{"compound": "LiCdPS₃", "space_group": "Cc", "method": "r2SCAN", "atomic volume [Å^3/atom]": 21.1}
{"compound": "Bi₂NiMnO₆ (bismuth nickel manganese oxide)", "space_group": "R3", "method": "r2SCAN+U", "atomic volume [Å^3/atom]": 11.8}
{"compound": "VW₂AlC₂", "space_group": "P6₃/mmc", "method": "r2SCAN", "atomic volume [Å^3/atom]": 11.8}
{"compound": "Sr(IO3)2", "space_group": "Fdd2", "method": "r2SCAN+rVV10", "atomic volume [Å^3/atom]": 16.7, "experiment": "Sr(IO3)2 (P-1): volume = 16.06 Å³/atom (296 K, diffraction)"}
{"compound": "RuOsBeO", "space_group": "Pmc2₁", "method": "r2SCAN", "atomic volume [Å^3/atom]": 10.5}
{"compound": "rhombohedral zinc chloroborate boracite", "method": "r2SCAN+rVV10", "atomic volume [Å^3/atom]": 9.1}
{"compound": "ordered GeTe₀.₂₅Se₀.₇₅", "space_group": "P3m1", "method": "r2SCAN+D4", "atomic volume [Å^3/atom]": 25.1}
{"compound": "Bi₂MgO₃(TeO₃)", "space_group": "R3", "method": "r2SCAN", "atomic volume [Å^3/atom]": 16.5}